Simulation summary

When BaHgGe in P6₃/mmc, #194 is calculated with GGA-PBEsol, the volume is 29.6 Å³/atom.

We ran MACE-MPA-0 (machine-learned potential) on Ni2CuAuSn8 in P4/mmm (1 + 1 superlattice) and found that its volume is 22.9 Å³/atom.

When ordered NdIn₀.₅Al₀.₅ in P4/mmm, #123 is calculated with GGA-PBEsol, the volume is 26.0 Å³/atom.

We ran LDA on Pd4NiCu3 in P4/mmm and found that its volume is 12.5 Å³/atom.

We ran PET-MAD-S 1.6 (machine-learned potential) on SrCuGaN in P4/nmm and found that its volume is 17.2 Å³/atom.

When ZnCdTi₂O₆ in R3, #146 (1/1 SL) is calculated with HSE, the volume is 10.8 Å³/atom.

When Ta2Mo2CoIrRh2 in Pmmm (2 + 2 superlattice) is calculated with HSE, the volume is 14.5 Å³/atom.

When AgLaPdPtAl2 in P2/m (1 + 1 superlattice) is calculated with SevenNet-l3i5 (machine-learned potential), the volume is 19.7 Å³/atom.

When RuPtCuAl₃ in Cmmm, #65 (2/2 SL) is calculated with PET-OMat-S (machine-learned potential), the volume is 13.9 Å³/atom.

We ran PET-MAD-S 1.6 (machine-learned potential) on ordered AlAs₀.₅P₀.₅ in P-6m2, #187 (3/3 SL) and found that its volume is 17.1 Å³/atom.

We ran r²SCAN on Cs2PtH2 in I4/mmm and found that its volume is 26.5 Å³/atom.

We ran r²SCAN on CaMnO₂ in Pmmn, #59 (2/2 SL) and found that its volume is 12.3 Å³/atom.

We ran MACE-MPA-0 (machine-learned potential) on MnP-type palladium monosilicide and found that its volume is 14.7 Å³/atom. When it is measured, the volume is 14.51 Å³/atom (diffraction).

When Ti₂AlO in P6₃/mmc, #194 is calculated with BEEF-vdW, the volume is 13.1 Å³/atom.

When SrNiCuAu in Pc, #7 (2/2 SL) is calculated with GGA-PBEsol, the volume is 20.3 Å³/atom.

We ran GGA-PBEsol on Ti₂Sb in P6₃/mmc, #194 and found that its volume is 17.6 Å³/atom.

When NaLiTi₂S₄ in P2/m, #10 (1/1 SL) is calculated with GGA-PBEsol, the volume is 16.6 Å³/atom.

When PbSn₂S₂Se in Cmc2₁, #36 is calculated with r²SCAN, the volume is 28.0 Å³/atom.

When Hf₄AgHgN₂ in P-3m1, #164 (2/2 SL) is calculated with PET-OMAD-S (machine-learned potential), the volume is 15.8 Å³/atom.

When LaCo in P6₃/mmc, #194 is calculated with MACE-MPA-0 (machine-learned potential), the volume is 22.4 Å³/atom.

We ran PET-OMAD-S (machine-learned potential) on Ta₄VW in Pmmm, #47 (1/1 SL) and found that its volume is 16.6 Å³/atom.

We ran EAM (force field) on WFePt₂ in P4/mmm, #123 and found that its volume is 14.7 Å³/atom.

When HfNi₄Ag in F-43m, #216 is calculated with GGA-PBEsol, the volume is 12.7 Å³/atom.

We ran GGA-PBEsol on USi2 in I41/amd and found that its volume is 17.3 Å³/atom. Measurements on USi2 (I41/amd) find a volume of 18.14 Å³/atom (diffraction).

We ran rev-vdW-DF2 on Zr₂TaAu in P4/mmm, #123 and found that its volume is 19.8 Å³/atom.

We ran r²SCAN on AlB2-type lutetium diboride in P6/mmm, #191 and found that its volume is 11.1 Å³/atom. Experimentally, it has a volume of 11.26 Å³/atom (diffraction).

When Ti₆AlSn in P-6m2, #187 (1/1 SL) is calculated with r²SCAN, the volume is 17.2 Å³/atom.

We ran GGA-PBEsol on CsLaS₂ in R-3m, #166 and found that its volume is 31.5 Å³/atom.

When Heusler Co2MnSi in Fm-3m is calculated with LDA, the volume is 10.5 Å³/atom. Experimentally, Co2MnSi (Fm-3m) has a volume of 11.09 Å³/atom (diffraction).

When ordered Al₀.₅Ga₀.₅ in Amm2, #38 (1/1 SL) is calculated with r²SCAN, the volume is 17.5 Å³/atom.

We ran r²SCAN on FrKAg₂Te₂ in P-3m1, #164 and found that its volume is 35.3 Å³/atom.

We ran PET-MAD-S 1.6 (machine-learned potential) on Nb2AgRuIr2Cu2 in Pmmm (2 + 2 superlattice) and found that its volume is 14.8 Å³/atom.